{"compound": "ordered InTe0.5Se0.5", "space_group": "Cm", "method": "MACE-MPA-0+D3(BJ) (machine-learned potential)", "atomic volume [A^3/atom]": 32.7}
{"compound": "wurtzite BN(11-20) surface", "system": "5.1 Å film", "method": "HSE06@PBE", "IP [eV]": 7.47}
{"compound": "TiW2", "space_group": "Fmmm", "system": "(100) surface, 4.8 Å film", "method": "EAM (force field)", "surface energy [J/m²]": 2.46}
{"compound": "ordered Ga0.2Al0.8Sb", "space_group": "Imm2", "method": "GGA-PBEsol", "atomic volume [A^3/atom]": 29.0}
{"compound": "W2MoS5Se", "space_group": "Cm", "system": "sheet, 2 layers", "method": "HSEsol", "remark": "doubtful", "electron affinity [eV]": 4.26}
{"compound": "SrBr2", "space_group": "Pnma", "system": "neutral Sr self-interstitial, 24-atom cell", "method": "GGA-PBE", "largest atomic shift in the host crystal [angstrom]": 2.467}
{"compound": "SnSi3Ge3C", "space_group": "Cm", "method": "r²SCAN", "remark": "doubtful: the cell and its end members may not have kept one structure", "E_mix (ref. SnSi3Ge4 and SnSi3C4, both Cm) [meV atom⁻¹]": 130.1}
{"compound": "osbornite (TiN)", "system": "(001) slab, 8.4 Å film", "method": "GGA-PBEsol", "mean distance to the closest neighbouring atom [angstrom]": 2.025, "z_max − z_min of the slab's atomic positions [angstrom]": 6.394, "separation of the closest pair of atoms [angstrom]": 1.952}
{"compound": "Zr2CSn MAX phase", "space_group": "P63/mmc", "system": "Si substituting for C, 1 in 8", "method": "r2SCAN+rVV10", "remark": "doubtful: it includes the strain energy of another functional's geometry", "substitution energy [eV]": 2.33}
{"compound": "Bi4S3Te3", "space_group": "C2/m", "system": "sheet, 1 layer", "method": "r2SCAN+D4", "calculated minimum direct band gap [eV]": 1.644, "expt.": "bulk Bi2Te1.5S1.5 (alloy, R-3m): band gap = 0.2 eV (ARPES at 10-80 K)"}
{"compound": "Ba2SrSi6N2O12", "space_group": "P3", "method": "r²SCAN", "directional harmonic mean hole mass ⟨1/mh*⟩⁻¹ [m0]": 2.082, "E_mix (ref. Ba3Si6N2O12 and Sr3Si6N2O12, both P-3) [meV atom⁻¹]": 2.286}
{"compound": "AlGaB2P4", "space_group": "P3m1", "system": "neutral antisite B on the P sublattice (site 2 of 4), 32-atom cell", "method": "RPBE", "M_tot per cell [μB]": 0.000, "maximum spin magnetic moment on a single atom [μB]": 0.000}
{"compound": "LiMg2Ga", "space_group": "Fm-3m", "system": "neutral N interstitial, 32-atom cell", "method": "r2SCAN+rVV10", "DOS within ~0.4 eV of EF [states/eV per atom]": 0.191}
{"compound": "β-cristobalite SiO2", "space_group": "I-42d", "method": "GGA-PBEsol", "one-third of the trace of the high-frequency dielectric tensor": 2.220, "long-wavelength index of refraction (isotropic average)": 1.490, "Δn (ne − no)": 0.003, "expt.": "SiO2 (amorphous): electronic permittivity = 2.25; SiO2 (quartz, P3121): refractive index = 1.5418 (at 656.3 nm, 293 K), size of the birefringence = 0.009 (amethyst quartz)"}
{"compound": "Sn2GeSeTe2(11-20) surface", "space_group": "P3m1", "system": "4.3 Å film", "method": "HSE06@PBE", "IP [eV]": 5.03}
{"compound": "Ga5P2AsSb2", "space_group": "Cm", "system": "neutral P vacancy (site 1 of 2), 30-atom cell, from the pure elements", "method": "GGA-PBEsol", "formation energy E_f [eV]": 2.83}